| compound | space group | case | functional | remark | computed VBM–CBM gap [eV] | lab value |
|---|---|---|---|---|---|---|
| Au3CdSn | P3m1 | - | PBE | - | 0.00 | - |
| InGa5N6 | P3m1 | +0.5% biaxial strain in the (0001) plane | PBE | - | 0.71 | - |
| ordered GeS0.5Se0.5 | - | two-dimensional crystal | PBEsol | - | 1.05 | - |
| PbAg2GeTe4 | Ama2 | -0.8% biaxial strain in the (001) plane | HSE06@PBE | - | 0.97 | - |
| Mo4S5SeTe2 | Cm | +0.75% biaxial strain in the (100) plane | PBE0@PBE | - | 1.68 | - |
| chalcopyrite MgSiAs2 | I-42d | - | GLLB-SC | - | 2.16 | band gap 1.83 eV |
| TiHfSi4N8 | Pm | - | PBEsol | - | 1.94 | - |
| ordered In1.5Ga0.5O3 | R3 | - | HSE06 | - | 2.69 | - |
| Bi2Sn2Ni3 | Cm | -1% biaxial strain in the (010) plane | PBEsol | - | 0.00 | - |
| tungsten(IV) telluride | - | two-dimensional crystal, -1% biaxial strain in its plane | r2SCAN | - | 1.23 | - |
| magnesium silicon nitride | R3m | - | GW (G0W0@PBE) | - | 3.16 | MgSiN2 (wurtzite-type superstructure, orthorhombic, Pna21): band gap 5.6 eV (powder, X-ray absorption and emission spectroscopy) |
| ZnPbTe2 | P-4m2 | - | PBEsol+SOC | - | 0.00 | - |
| TaWMo2Se8 | Pmm2 | +1.2% biaxial strain in the (010) plane | GFN1-xTB (tight binding) | - | 0.00 | - |
| Ba2PbSnF8 | P4mm | - | HSE06@PBE | - | 4.43 | - |
| BaSr2MgGe2O8 | P-3m1 | - | r²SCANh | - | 5.32 | - |
| HfSi2N4 | Imma | on the lattice of GeSi2N4 | PBEsol | - | 0.32 | - |
| GeZrO4 | P-4m2 | - | AM05 | - | 0.93 | - |
| ordered WSe0.25Te1.75 | Pm | - | LDA | - | 0.00 | - |
| AlIn2Sc3N6 | P3m1 | +1.5% biaxial strain in the (0001) plane | GW (G0W0@PBE) | - | 1.75 | - |
| YGaP2 | P3m1 | - | GW (G0W0@PBE) | - | 1.28 | - |
| MoZrTi2Si4 | Pm | +1.2% uniaxial strain along [100] | LDA | - | 0.00 | - |
| GaInPSb | P3m1 | - | HSE06 | - | 0.00 | - |
| strontium zirconium trioxide | P4mm | at 6 GPa | PBE0@PBE | - | 6.01 | - |
| Pt3Ni | Pm-3m | on the lattice of Fe3Ni | PBEsol | - | 0.00 | - |
| GeSb2Se4 | - | sheet | HSE06 | doubtful: the step to a band edge, which was taken from another method's bands, may not hold here | 0.46 | - |
| Pd3Ca2Ba2CdO8 | P4/mmm | - | PBEsol | - | 0.00 | - |
| Zn2Pb | Fd-3m | - | LDA | - | 0.00 | - |
| Al4C2Sn | R3m | - | PBE+D3(BJ) | - | 0.00 | - |
| GaAl2P2As | P3m1 | - | GW (G0W0@LDA) | - | 1.47 | - |
| tungsten silicide | P6/mmm | - | optB88-vdW | - | 0.00 | WSi2 (hexagonal, P6222): band gap 0.4 eV (film, resistivity vs temperature) |
| Zn4Bi2S | P4/mmm | - | PBE+D3 | - | 0.00 | - |
| Ga2InN3 | P63/mcm | - | HSE06@PBE | - | 1.74 | - |